AgAuZnSiS4 (space group I-4, no. 82), +2% biaxial strain in the (001) plane, other dimensions held
functional: HSE06
mean electron mass: 0.21 m_e

Sr3HfFeRuO9 (space group P3m1, no. 156)
functional: r²SCAN
remark: doubtful
net moment: 0.27 μB/atom

C3H5N9 (space group P-1, no. 2), at 3 GPa
functional: rVV10
volume: 8.5 Å³/atom
measured: C3H5N9 (P-1) at ambient pressure: volume = 9.92 Å³/atom (150 K, diffraction)

FeSnPb2O6 (space group R3, no. 146)
functional: rVV10
remark: doubtful
volume: 15.4 Å³/atom

TaSe2 (tantalum diselenide) (space group R-3m, no. 166), +2.4% uniaxial strain along [1-100], other dimensions held
functional: r2SCAN+D3(BJ)
density of states within about 0.2 eV of the Fermi level: 0.569 states/eV per atom
mean Fermi velocity: 4.824 10⁵ m/s
energy relative to the unstrained cell: 5.093 meV/atom
uniaxial stress, positive in tension: 2.961 GPa

Si4C3Ge (space group Pm, no. 6)
functional: PBEsol
volume: 12.5 Å³/atom

AuAlSe2 (space group I-42d, no. 122)
functional: r²SCAN
mean electron mass: 0.09 m_e

Na5CuN2 (space group I4/mmm, no. 139), at 2 GPa
functional: vdW-DF-C09
density of states within about 0.2 eV of the Fermi level: 0.379 states/eV per atom